formula  symmetry  experiment  theory  result
ZrBr2Cl2  P2/c  -  HSE06  computed direct gap E$_{g}$^dir 4.05 eV; computed E$_{g}$ (with SOC) 3.99 eV
HfZr2N4  Pnma  -  HSE06  computed direct gap E$_{g}$^dir 0.84 eV
TlUF6  Fm-3m  -  HSE06  computed direct gap E$_{g}$^dir 4.35 eV; computed E$_{g}$ (with SOC) 4.02 eV
BeCdGe$_{2}$As$_{4}$  I$\bar{4}$  -  HSE06  computed direct gap E$_{g}$^dir 1.10 eV; computed E$_{g}$ (with SOC) 0.90 eV; calculated density 5.24 g cm⁻³; decomposition energy (negative if stable) 41 meV/atom
Li2WO3(TeO3)  P21/c  -  HSE06  computed direct gap E$_{g}$^dir 4.88 eV
KGeON  Pca2$_{1}$  -  HSE06  computed direct gap E$_{g}$^dir 4.55 eV; computed E$_{g}$ (with SOC) 4.54 eV
MgNb$_{2}$O$_{6}$  P2$_{1}$/c  MgNb2O6 (Pbcn): optical gap = 4.2 eV (single crystal, 15 K, optical absorption edge); MgNb2O6 (magnocolumbite, Pbcn): density = 4.99 g/cm³  HSE06  computed direct gap E$_{g}$^dir 4.30 eV; calculated density 4.94 g cm⁻³; decomposition energy (negative if stable) 26 meV/atom
Sr$_{7}$HfN$_{6}$  Pbcn  -  HSE06  computed direct gap E$_{g}$^dir 2.04 eV; computed E$_{g}$ (with SOC) 2.04 eV
SiN2  Pa-3  -  HSE06  computed direct gap E$_{g}$^dir 7.33 eV
MgCdZn$_{2}$Te$_{4}$  I$\bar{4}$2m  -  HSE06  computed direct gap E$_{g}$^dir 2.15 eV; computed E$_{g}$ (with SOC) 1.85 eV; calculated density 5.09 g cm⁻³; decomposition energy (negative if stable) 14 meV/atom
Ca2GeO4  Pnma  -  HSE06  computed direct gap E$_{g}$^dir 5.56 eV; computed E$_{g}$ (with SOC) 5.46 eV
AlTe  P6$_{3}$/mmc  -  HSE06  computed direct gap E$_{g}$^dir 2.47 eV
NaTaS2  P63/mmc  -  r2SCAN  computed direct gap E$_{g}$^dir 1.57 eV
ordered Cd$_{0.5}$Zn$_{0.5}$Te  I$\bar{4}$2d  -  HSE06+D3  computed direct gap E$_{g}$^dir 2.00 eV; computed E$_{g}$ (with SOC) 1.70 eV; calculated density 5.93 g cm⁻³; decomposition energy (negative if stable) 4 meV/atom
petedunnite (CaZnSi2O6)  C2/c  -  HSE06  computed direct gap E$_{g}$^dir 6.36 eV
CaAl2O(BO3)2  R-3c  -  HSE06  computed direct gap E$_{g}$^dir 6.59 eV